{"formula": "Co2PtMn3Sb3", "sg": "P3m1, #156", "xc": "DFT (PBEsol)", "mean atomic volume [Å³ per atom]": 16.8}
{"formula": "InAlN2", "sg": "R3m", "case": "-0.8% uniaxial strain along [0001]", "xc": "DFT (PBE)", "mean atomic volume [Å³ per atom]": 13.2}
{"formula": "VTaSe5", "sg": "I4mm, #107", "xc": "DFT (PBEsol)", "mean atomic volume [Å³ per atom]": 36.2}
{"formula": "In2PAs", "sg": "I-42d, #122", "case": "uniaxially strained by +0.5% along [001]", "xc": "DFT-LDA", "mean atomic volume [Å³ per atom]": 26.3}
{"formula": "CdZn3O4", "sg": "Pm", "xc": "MACE-MPA-0 (machine-learned potential)", "mean atomic volume [Å³ per atom]": 13.4}
{"formula": "MgHgSe2", "sg": "P3m1, #156", "xc": "DFT (PBEsol)", "mean atomic volume [Å³ per atom]": 27.6}
{"formula": "half-Heusler HfNiSn", "sg": "F-43m", "xc": "MS2", "mean atomic volume [Å³ per atom]": 18.3, "measured": "volume 18.76 Å³/atom (diffraction)"}
{"formula": "TiSnBa2O6", "sg": "Fm-3m, #225", "case": "(001) biaxial strain, ε = +1%", "xc": "rigid-ion Morse (force field)", "mean atomic volume [Å³ per atom]": 13.5}
{"formula": "Mo2SSe3", "sg": "P3m1, #156", "xc": "PBE+D3(BJ)", "mean atomic volume [Å³ per atom]": 19.1}
{"formula": "Al4Ni3Pt", "sg": "P4/mmm, #123", "case": "(001) biaxial strain, ε = +0.8%", "xc": "MACE-MPA-0 (machine-learned potential)", "mean atomic volume [Å³ per atom]": 12.7}
{"formula": "WZrS4", "sg": "P-6m2", "xc": "PBE+D3(BJ)", "mean atomic volume [Å³ per atom]": 19.3}
{"formula": "Sn11Ga", "sg": "Cm, #8", "xc": "MACE-MPA-0 (machine-learned potential)", "mean atomic volume [Å³ per atom]": 27.7}
{"formula": "Ta2WGe2Si4", "sg": "C2, #5", "xc": "MACE-MPA-0 (machine-learned potential)", "mean atomic volume [Å³ per atom]": 14.6}
{"formula": "Ga2InScO6", "sg": "Cm, #8", "case": "(001) biaxial strain, ε = +2%", "xc": "DFT (PBEsol)", "mean atomic volume [Å³ per atom]": 12.3}
{"formula": "HfZr3Ti2N6", "sg": "Cm", "case": "-1% biaxial strain in the (001) plane", "xc": "DFT (PBEsol)", "mean atomic volume [Å³ per atom]": 10.8}
{"formula": "SnSiC2", "sg": "P3m1, #156", "xc": "DFT (PBEsol)", "mean atomic volume [Å³ per atom]": 13.0}
{"formula": "anti-ThCr2Si2-type BiGd2O2", "xc": "DFT (PBEsol)", "mean atomic volume [Å³ per atom]": 20.2}
{"formula": "AlSb", "sg": "P63/mmc, #194", "xc": "PET-MAD-S 1.6 (machine-learned potential)", "mean atomic volume [Å³ per atom]": 28.0, "measured": "AlSb (F-43m): volume 28.86 Å³/atom (diffraction)"}
{"formula": "cubic ZrBaO3", "sg": "Pm-3m, #221", "case": "at 8 GPa, starting from the Pm-3m structure", "xc": "rigid-ion Morse (force field)", "mean atomic volume [Å³ per atom]": 14.2, "measured": "ZrBaO3 (Pm-3m) at ambient pressure: volume 14.73 Å³/atom (diffraction)"}
{"formula": "low cristobalite (SiO2)", "case": "uniaxially strained by +2% along [110]", "xc": "PET-OMAD-S (machine-learned potential)", "mean atomic volume [Å³ per atom]": 15.3, "measured": "unstrained SiO2 (P41212): volume 14.35 Å³/atom (diffraction)"}
{"formula": "MoTi", "sg": "Cmme, #67", "xc": "DFT (PBE)", "mean atomic volume [Å³ per atom]": 16.4}
{"formula": "Si8CGe7", "sg": "Amm2", "xc": "PET-MAD-S 1.6 (machine-learned potential)", "mean atomic volume [Å³ per atom]": 19.6}
{"formula": "fcc Au", "case": "(001) biaxial strain, ε = -2.25%", "xc": "PET-OMat-S (machine-learned potential)", "mean atomic volume [Å³ per atom]": 17.9, "measured": "unstrained Au (Fm-3m): volume 16.96 Å³/atom (diffraction)"}
{"formula": "ScYN2", "sg": "P4/mmm", "xc": "PET-OMat-S (machine-learned potential)", "mean atomic volume [Å³ per atom]": 13.2}